When groutite (HMnO2) (initial structure: Pnma) is calculated with DFT-r2SCAN (remark: not the ground state), the largest on-site spin moment is 3.780 μB and the relative energy E_rel (reference: P21/c structure) is 2.02 meV per atom. When CeOTe in P3m1 (-0.8% biaxial strain in the (11-20) plane) is calculated with DFT-PBE, the largest on-site spin moment is 0.143 μB, the strain energy is 0.430 meV per atom and the mean in-plane normal stress in the tension-positive convention is -0.311 GPa. When cobalt tin oxide (CoSnO3) in R-3 is calculated with DFT-HSE06 (remark: not the ground state), the largest on-site spin moment is 2.722 μB. When KFeZr2O6 in Amm2 is calculated with DFT-PBE (remark: not the ground state), the largest on-site spin moment is 4.086 μB. We ran PBE+D3(BJ) on VBrCl in Cm (uniaxially strained by +1% along [100]) and found that its largest on-site spin moment is 2.336 μB, its strain energy is 0.357 meV per atom and its uniaxial stress σ (positive in tension) is 0.511 GPa. When niobium vanadium nitride (Nb4VN5) in I4/mmm is calculated with DFT-HSE06, the largest on-site spin moment is 1.539 μB. When cadmium chromium manganese oxide (CdCrMnO4) in C2/c ([100]–[010] shear strain: +3.6%) is calculated with AM05, the largest on-site spin moment is 3.571 μB. When MoVS2Se2 in P3m1 ((0001) biaxial strain, ε = -3%) is calculated with PBE+D3(BJ), the largest on-site spin moment is 0.639 μB, the strain energy is 24.77 meV per atom and the mean in-plane normal stress in the tension-positive convention is -7.398 GPa. When gadolinium oxide (Gd2O3) in P-3m1 (lattice parameters set to La2O3 values) is calculated with r2SCAN+rVV10, the largest on-site spin moment is 6.759 μB. When potassium chromium oxide (KCrO2) in C2/m is calculated with DFT-PBE, the largest on-site spin moment is 2.956 μB. When tungsten chromium oxide (WCrO6) in P4/mmm ((001) biaxial strain, ε = -2%) is calculated with DFT-r2SCAN (remark: doubtful), the largest on-site spin moment is 0.452 μB and the strain energy is 21.92 meV per atom. When cesium manganese sulfide (Cs2MnS2) in Ibam is calculated with DFT-PBEsol, the largest on-site spin moment is 4.155 μB. In the lab, NiCl2 (R-3m) shows an ordered moment of 2.11 μB (CdCl2 type, for Ni). When CdCl2-type NiCl2 is calculated with LDA+U, the largest on-site spin moment is 1.608 μB. We ran PBE+U on rubidium strontium vanadium oxide (RbSr2V3O10) in P4/mmm and found that its largest on-site spin moment is 0.000 μB. Experimentally, InSbNi2O6 (R3) has an ordered moment of 1.89 μB (for Ni, at 1.7 K, by neutron diffraction, on a powder). When InSbNi2O6 in R3 is calculated with mBJ, the largest on-site spin moment is 1.763 μB. As measured, unstrained CaCoSi2O6 (C2/c) has an ordered moment of 3.3 μB (for Co, neutron powder diffraction). We ran DFT-PBEsol on CaCoSi2O6 pyroxene (uniaxially strained by -1% along [010]) and found that its largest on-site spin moment is 2.603 μB, its strain energy is 0.512 meV per atom and its uniaxial stress σ (positive in tension) is -1.237 GPa. When double perovskite Sr2CoReO6 is calculated with PBE+U (remark: not the ground state), the largest on-site spin moment is 2.395 μB. We ran DFT-r2SCAN on H2InFeO4 in Pm (remark: not the ground state) and found that its largest on-site spin moment is 4.143 μB. When Na2CoO2F in P-3m1 is calculated with DFT-r2SCAN, the largest on-site spin moment is 0.000 μB. When lithium vanadium oxide (Li2VO3) in Cc (AFM, alternating (100) planes) is calculated with DFT-PBE, the largest on-site spin moment is 0.675 μB and the energy relative to the ferromagnetically initialized configuration is 55.44 meV per V atom. We ran DFT-PBE on cadmium nickel oxide (CdNiO2) in R-3m (lattice parameters set to MgNiO2 values) and found that its largest on-site spin moment is 1.531 μB. When Hg2NiOF4 in Cmc21 is calculated with DFT-r2SCAN, the largest on-site spin moment is 1.740 μB. We ran DFT-r2SCAN on Zn2MnAs2O9 in I4cm and found that its largest on-site spin moment is 2.630 μB. When SrNi4Sn2 in I4/mcm is calculated with DFT-PBE, the largest on-site spin moment is 0.000 μB. When CrVO3 in R3c is calculated with DFT-HSE06, the largest on-site spin moment is 2.344 μB. We ran DFT-r2SCAN on SnNiSbF7 in Cmcm and found that its largest on-site spin moment is 1.720 μB. We ran DFT-PBE on Ta3NiAl2B in Fd-3m and found that its largest on-site spin moment is 0.000 μB. When AgCr2ReO8 in I-4 is calculated with PBE+U, the largest on-site spin moment is 3.730 μB. We ran WC on cadmium manganese oxide (CdMnO2) in C2/m (uniaxially strained by +1.6% along [100]) and found that its largest on-site spin moment is 4.008 μB. When zirconium nickel boride (Zr3Ni20B6) in Fm-3m is calculated with DFT-PBE, the largest on-site spin moment is 0.000 μB. We ran DFT-PBE on molybdenum rhenium sulfide (Mo3ReS8) in P-6m2 ((0001) biaxial strain, ε = +3%) and found that its largest on-site spin moment is 0.470 μB. We ran PBE+U on EuRu6Ga3Ge in P-6m2 and found that its largest on-site spin moment is 6.630 μB.